Q: What does PBE0 give for frankdicksonite (BaF<sub>2</sub>)?
A: The calculated energy band gap is 9.51 eV.
In experiments on BaF2 (Fm-3m), the band gap is 10.5 eV.

Task: estimate the DFT (LDA) result for PbO (P4/nmm).
Answer: clamped-ion dielectric permittivity ε(∞) 6.81

Task: estimate the r2SCAN+rVV10 result for B1 KCl.
Answer: aggregate shear modulus 11.0 GPa, isotropic modulus of elasticity E 28.0 GPa, isotropic Poisson ratio ν 0.278, C11 52.4 GPa, C12 5.4 GPa and C13 5.4 GPa
In experiments on it, the shear modulus is 9.4 GPa (295 K, Voigt-Reuss-Hill average of measured elastic constants), the Young's modulus is 25 GPa (cubic, polycrystal, 293 K), the Poisson's ratio is 0.29 (rocksalt), the C11 is 40.5 GPa (sylvite, single crystal, 298 K) and the C12 is 7.11 GPa (NaCl type, single crystal, 298 K, adiabatic).

Q: What does DFT (r2SCAN) give for hexagonal CrSi<sub>2</sub>?
A: The formation energy from the elements is -0.25 eV per atom.
In experiments on it, the formation enthalpy is -23.1 kcal/mol (298 K).

Task: estimate the SCAN result for Rh<sub>2</sub>Si (Pnma).
Answer: spin moment of rhodium 0.00 Bohr magnetons

Task: estimate the PBE+D3 result for BiMn<sub>2</sub>O<sub>5</sub> (Pbam).
Answer: C33 271 GPa, C44 79.1 GPa and C66 68.2 GPa

Task: estimate the MACE-MPA-0 (a learned potential that was trained on PBE), at its own relaxed structure and not DFT's result for A-type Pr2O3 (P-3m1).
Answer: atomic volume 16.1 A^3/atom
In the lab, Pr2O3 (P321) shows a volume of 15.40 Å³/atom (diffraction).

Task: estimate the r2SCANh result for URu2Si2 (I4/mmm).
Answer: net magnetic moment μ 0.52 μB/atom

Task: estimate the DFT (PBEsol) result for CsCl-type LaAg.
Answer: formation energy from the elements -0.23 eV per atom

Q: What does BLYP give for Sr2AlNbO6 (Fm-3m) (remark: of the electrons alone, at long wavelengths)?
A: The refractive index is 2.12 and the Δn is 0.000.

Task: estimate the r2SCAN+rVV10 result for beta-PbF<sub>2</sub>.
Answer: longitudinal acoustic velocity (v<sub>L</sub>) 3.78 km/s, transverse sound velocity 1.76 km/s and Debye temp. 229 K
As measured, it has a longitudinal speed of sound of 3.431 km/s (fluorite, 300 K, Hill average of single-crystal elastic constants, ultrasonic pulse), a transverse speed of sound of 1.7 km/s (fluorite, 298 K, Hill average of single-crystal elastic constants, resonance) and a Debye temperature of 225 K (cubic, single crystal).

Q: What does RPBE give for InBr<sub>3</sub> (C2/m)?
A: The lattice parameter a is 7.085 Å, the cell parameter along the b axis is 12.270 Å, the c-axis length is 8.214 Å and the β is 105.37 °.
Experimentally, it has a = 6.646, b = 11.641, c = 6.633 Å (diffraction, on the paper's own axes).

Q: What does DFT (PBE) give for B<sub>6</sub>P (R-3m)?
A: The lattice parameter a is 5.994 Å.
Experiment gives it a = 5.992, c = 11.861 Å (rhombohedral, ceramic, hexagonal setting, powder X-ray diffraction).

Q: What does r2SCANh give for Mn<sub>3</sub>B<sub>4</sub> (Immm)?
A: The lattice parameter a is 2.942 Å, the cell parameter along the b axis is 3.044 Å and the c-axis length is 12.947 Å.
In the lab, it shows a = 2.96, b = 3.032, c = 12.86 Å (diffraction, on the paper's own axes).

Q: What does DD-RSH-CAM with spin-orbit coupling give for Ba<sub>5</sub>(BO<sub>3</sub>)<sub>3</sub>F (Pnma) (structure from r2SCAN relaxation)?
A: The calculated energy band gap is 7.73 eV.
Experiment gives it an optical gap of 5.3 eV (orthorhombic, Sr5(BO3)3F type, single crystal, 300 K, optical absorption).

Task: estimate the DD-RSH-CAM with spin-orbit coupling result for CsCu<sub>2</sub>I<sub>3</sub> (Cmcm) (at the r2SCAN+rVV10 geometry).
Answer: calculated energy band gap 4.46 eV

Task: estimate the BLYP result for Ba5In4Te4S7 (Imm2).
Answer: atomic volume 35.3 A^3/atom
In experiments on Ba5In4Te4S7 (Imm2), the volume is 31.43 Å³/atom (293 K, diffraction).

Task: estimate the OFR2 result for rock-salt CaS (Fm-3m).
Answer: calculated minimum direct band gap 3.31 eV
In experiments on CaS (Fm-3m), the smallest direct gap is 5.34 eV (NaCl structure, 2 K, at X).

Task: estimate the vdW-DF-cx result for PrRu4P12 (Im-3).
Answer: lattice parameter a 8.054 Å
In experiments on it, a = 8.042 Å (filled skutterudite).

Task: estimate the PBE0 result for TiFe (Pm-3m).
Answer: net magnetic moment μ 0.29 μB/atom

Task: estimate the vdW-DF2 result for 1T-NiTe<sub>2</sub> (P-3m1).
Answer: spin moment of nickel 0.00 Bohr magnetons

Q: What does MS2 give for CsYTe3O8 (R-3)?
A: The formation energy from the elements is -1.78 eV per atom.

Q: What does DFT (LDA) give for green phase BaTm<sub>2</sub>CuO<sub>5</sub>?
A: The static dielectric constant ε<sub>0</sub> is 20.6.
As measured, BaTm2CuO5 (Pnma) has a static permittivity of 12.8 (ceramic, microwave frequency).

Q: What does revTPSS give for corundum-type Ti<sub>2</sub>O<sub>3</sub> (R-3c)?
A: The C33 is 312 GPa, the C44 is 97.8 GPa and the C66 is 87.2 GPa.

Q: What does DFT (r2SCAN) give for BaTi<sub>4</sub>O<sub>9</sub> (Pmmn) (remark: of the electrons alone, at long wavelengths)?
A: The refractive index is 2.28 and the Δn is 0.0698.
In experiments on BaTi4O9 (Pmmn), the refractive index is 2.44 (orthorhombic, at 589 nm, greatest principal value).

Task: estimate the hybrid DFT (HSE06) result for CaWO<sub>4</sub> (I4<sub>1</sub>/a) (remark: without LO-TO splitting).
Answer: maximum zone-center phonon frequency (no LO-TO splitting) 949 cm^-1
In experiments on it, the highest zone-centre phonon is 912 cm⁻¹ (scheelite, quoted from earlier observation).

Q: What does MS2 give for CuF (F-43m)?
A: The atomic volume is 13.8 A^3/atom.

Task: estimate the optB86b-vdW result for brucite Mg(OH)<sub>2</sub> (P-3m1).
Answer: aggregate shear modulus 40.3 GPa, isotropic modulus of elasticity E 96.2 GPa, isotropic Poisson ratio ν 0.193, C11 161 GPa, C12 45.3 GPa and C13 12.6 GPa
Experiment gives it a shear modulus of 33.4 GPa (Brillouin elastic constants), a C11 of 156.7 GPa (brucite, trigonal, single crystal, 300 K, Brillouin scattering), a C12 of 44.4 GPa (brucite (CdI2-type, trigonal), single crystal, 300 K, Brillouin spectroscopy) and a C13 of 12 GPa (brucite, trigonal, single crystal, 300 K, Brillouin scattering).

Task: estimate the rev-vdW-DF2 result for α-SnSe (Pnma).
Answer: calculated energy band gap 0.52 eV
Measurements on it find a band gap of 0.85 eV (300 K, infrared absorption edge).

Q: What does vdW-DF3-opt2 give for strontiofluorite (SrF<sub>2</sub>)?
A: The formation energy from the elements is -4.12 eV per atom.
In experiments on SrF2 (Fm-3m), the formation enthalpy is -4.205 eV/atom (CaF2 type, 298 K).

Q: What does r2SCANh give for zincochromite (ZnCr<sub>2</sub>O<sub>4</sub>) (remark: without LO-TO splitting)?
A: The maximum zone-center phonon frequency (no LO-TO splitting) is 703 cm^-1.
As measured, it has a highest zone-centre phonon of 692 cm⁻¹ (cubic spinel, single crystal, Raman scattering).

Task: estimate the DFT (PBE) result for Hf<sub>2</sub>InC MAX phase.
Answer: atomic volume 17.8 A^3/atom